Computed values

r2SCAN, from the Fermi surface run on AgAl5 [P-3m1] finished: ⟨ħω_p⟩ = 8.63 eV
r2SCAN+rVV10 run on Hf2Zr2O [P4/mmm] finished: shear modulus G = 80 GPa, tensile modulus = 202 GPa
HSE06 run on Al5C3N [P63mc] finished: calculated VBM–CBM gap = 1.61 eV [experimental value: Al5C3N (alloy, P63/mmc): band gap 2.2 eV]
r2SCAN+rVV10 run on Pb5Bi2Te8 [P-3m1], (0001) facet finished: ionisation energy = 5.24 eV
r2SCAN run on VAl [Cmmm] finished: average volume per atom = 14.5 Å³ per atom
r2SCAN+rVV10 run on Te5O4F22 [I41/a], (100) surface finished: surface formation energy = 0.12 J m-2
r2SCAN run on Sc4In3Ga [P4/mmm] finished: average volume per atom = 21.4 Å³ per atom
RPBE run on HfPtAl [P-62m], (11-21) facet (remark: on the PtAl side of (11−21), next to Al and Hf) finished: RPBE activation energy for CO* dissociation = 1.12 eV, RPBE transition-state energy for CO dissociation = -0.39 eV
a hybrid's calculation of manganese's light (HSE06 ΔSCF on r2SCAN+U's structure, scaled to measurement) run on CaGa2O4 [Fd-3m] finished: Mn²⁺ photoluminescence (PL) energy = 2.377 eV
r2SCAN run on GdIn [P4/mmm], (101) facet finished: WF = 3.63 eV
r2SCAN run on Ta2Ir3B5 [Imm2], (121) facet finished: surface formation energy = 2.72 J m-2
r2SCAN run on KLa4Se5 [C2/m] finished: calculated VBM–CBM gap = 0.00 eV
r2SCAN+rVV10 run on Sr3Ir2O7 [P2/c] finished: maximum local magnetic moment = 0.34 μB, saturation magnetization = 0.00 T, magnetic energy difference ΔE = E_other − EFM (lowest-energy other order) = -4 meV per magnetic atom [experimental value: Sr3Ir2O7 (Ccce): ordered moment 0.36 μB (for Ir)]
r2SCAN+rVV10 run on orthorhombic PdS2 finished: shear modulus G = 27 GPa, tensile modulus = 69 GPa
r2SCAN run on Mn2Fe3Al4 [P-3m1] finished: maximum local magnetic moment = 3.29 μB, saturation magnetization = 1.33 T, absolute value of the spin polarization at EF = 31 %, magnetic energy difference ΔE = E_other − EFM (lowest-energy other order) = 73 meV per magnetic atom
r2SCAN run on MgB2O4 [C2/c] finished: shear modulus G = 102 GPa, tensile modulus = 253 GPa
HSE06 run on Ba2La2Co4O11 [Pmmm] finished: heat of formation = -2.25 eV/atom
PBEsol run on Zr2Fe3Ge [P6_3/mmc] (remark: the magnetic order is undecided) finished: maximum local magnetic moment = 1.58 μB, saturation magnetization = 0.54 T, absolute value of the spin polarization at EF = 4 %, magnetic energy difference ΔE = E_other − EFM (lowest-energy other order) = 3 meV per magnetic atom
r2SCAN+rVV10 run on Mg3HgTe4 [I-42m], (102) facet finished: surface formation energy = 0.41 J m-2
r2SCAN run on Ac2Au3Zn [Fmmm], neutral Zn vacancy (VZn) finished: change in net magnetic moment per vacancy = 0.00 μB
r2SCAN run on Zr10ReSb5 [I422] finished: heat of formation = -0.71 eV/atom
r2SCAN run on AcRh2Ga2 [P4/nmm] finished: density = 9.68 g/cm³, signed distance to the hull of all other phases (positive above) = 13 meV per atom, E_coh per atom = 4.87 eV/atom, total DOS at the Fermi energy = 0.43 per eV per atom
r2SCAN+rVV10 run on Ge2Sb2Se5 [P-3m1] finished: average volume per atom = 25.0 Å³ per atom
r2SCAN run on Cu8ScGa7O16 [C2/m] finished: heat of formation = -1.63 eV/atom